Computed values

| Compound | Symmetry | System | measured | Functional | Remark | Result |
|---|---|---|---|---|---|---|
| HfZr2N3 | P-3m1, trigonal | neutral nitrogen vacancy (next to 6 Zr), 24-atom cell, chemical potentials of the pure elements | - | PET-MAD-S 1.6 (machine-learned potential) | - | E_f 3.0 eV |
| ordered In0.25Ga0.75N | P3m1, trigonal | substitutional carbon impurity at the nitrogen site (site 3 of 4), 6.25% C doping | In0.25Ga0.75N (alloy, wurtzite, P63mc): band gap = 2.71 eV (film, spectroscopic ellipsometry) | DFT (PBEsol) | - | calculated widest band gap in the vicinity of the Fermi level 0.605 eV; calculated E_LUMO − E_HOMO 0.000 eV |
| InGaPSb | P3m1, trigonal | - | - | PBE+D3(BJ) | - | density of electronic states g(E) within roughly 0.4 eV on either side of the Fermi level 0.174 states/eV per atom |
| Pt3Au2Cu | C2/m, monoclinic | - | - | DFT (PBEsol) | - | minimum distance between any two atoms 2.674 angstrom |
| ordered Hf0.5Ti0.5O2 | P21212, orthorhombic | neutral titanium vacancy, 24 atoms per supercell | - | PBE+U | - | net spin magnetic moment per cell 4 Bohr magnetons; maximum local spin moment 0.666 Bohr magnetons |
| beta-Ge3N4 | P63/m | neutral F interstitial, 28-atom cell | - | DFT (PBE) | doubtful | net spin magnetic moment per cell 0.183 Bohr magnetons; maximum local spin moment 0.191 Bohr magnetons |
| rhombohedral LaAlO3 | R-3c, rhombohedral | substitutional hafnium impurity at the lanthanum site, substituted fraction x = 1/8 | - | DFT (PBE) | doubtful: it includes the strain energy of another functional's geometry | ΔE_sub 4.2 eV |
| α-MoSi2 | I4/mmm | (001) surface, 15.6 Å film | MoSi2 (I4/mmm): work function = 4.5 eV (approximate mid-value of reported values) | vdW-DF-cx | - | vacuum work function 4.6 eV |
| Cu2SeBr | R3m, rhombohedral | (11-20) face, d_slab = 7.7 Å | - | rSCAN | doubtful: it includes the strain energy of another functional's geometry | E_surf 0.3 J/m² |
| AlOCl | Pmmn, orthorhombic | 2D sheet, 1L nanosheet | - | PBE+D3(BJ) | - | energy of cleavage 0.2 J/m² |
| Cd2Zn3S5 | Cm | Mg substituting for Zn (site 2 of 3), 1 in 9 | - | DFT (PBEsol) | - | a-axis lattice constant 6.785 angstrom; lattice parameter b 3.917 angstrom; unit-cell parameter c 16.34 angstrom; average distance from the dopant site to its 4 nearest neighbors 2.451 angstrom; lattice volume change on a per-atom basis 1.116 % |
| Hg2SSe | Pmc21 | (110) surface, 3.7 Å film | - | DFT (LDA) | - | CBM depth below vacuum 4.5 eV |
| Pd | Fm-3m | (001) surface, 17.7 Å film | Pd (fcc, Fm-3m): mean surface energy = 2.1 J/m² | DFT (PBEsol) | doubtful: it includes the strain energy of another functional's geometry | E_surf 1.9 J/m² |
| face-centered cubic Cd | - | - | Cd (P63/mmc): Young's modulus = 49.9 GPa (isotropic); Cd (hcp (A3), P63/mmc): shear modulus = 24.52 GPa | DFT (PBE) | - | density of electronic states g(E) within roughly 0.4 eV on either side of the Fermi level 0.373 states/eV per atom; elastic stiffness constant C11 59.37 GPa; elastic stiffness constant C12 31.13 GPa; elastic stiffness constant C44 -2.76 GPa; shear modulus (VRH average) 6.00 GPa; Hill Young's modulus E_H 17.28 GPa |
| Si3As4 | P-43m, cubic | - | - | DFT (PBE) | - | volume per atom 22 Å³/atom |
| rocksalt MnO | Fm-3m, cubic | - | ordered moment = 4.79 μB (for Mn) | DFT (PBE) | not the ground state | density of electronic states g(E) within roughly 0.4 eV on either side of the Fermi level 0.400 states/eV per atom; spin polarization around the Fermi energy 29.33 %; maximum local spin moment 4.321 Bohr magnetons |
| IrMoO5 | Amm2, orthorhombic | (010) face, d_slab = 3.9 Å | - | DFT (PBE) | - | E_surf 0.4 J/m² |
| ordered Al0.5Ga0.5 | P4/mmm, tetragonal | - | - | DFT (r2SCAN) | doubtful: the cell and its end members may not have kept one structure | ΔE_mix vs. Fm-3m Al and Fm-3m Ga 27.96 meV atom⁻¹ |
| Cs3HBr2 | P-6m2, hexagonal | (11-20) face, d_slab = 9.8 Å | - | DFT (PBE) | - | ionization energy 3.8 eV |
| orthorhombic PtSi | - | - | volume = 14.79 Å³/atom (diffraction) | PET-OMat-S (machine-learned potential) | - | volume per atom 15 Å³/atom |
| alpha-cristobalite GeO2 | P41212 | - | GeO2 (phase not stated): formation enthalpy = -580 kJ/mol (298 K) | DFT (PBEsol) | doubtful: it includes the strain energy of another functional's geometry | formation energy per atom -1.6 eV per atom |
| CdBiO2Br | P21/m, monoclinic | (010) face, d_slab = 4.2 Å | - | DFT (PBEsol) | - | average distance from each atom to its closest neighbor 2.205 angstrom; slab thickness between the outermost nuclei 2.954 angstrom; minimum distance between any two atoms 2.070 angstrom |
| K4Ag2AsP | Amm2, orthorhombic | - | - | DFT (PBE) | doubtful | static dielectric constant ε_0 13 |
| GaB2N3 | Imm2, orthorhombic | substitutional carbon impurity at the nitrogen site (3-fold site), substituted fraction x = 1/15 | - | MACE-MPA-0 (machine-learned potential) | - | ΔE_sub 2.5 eV |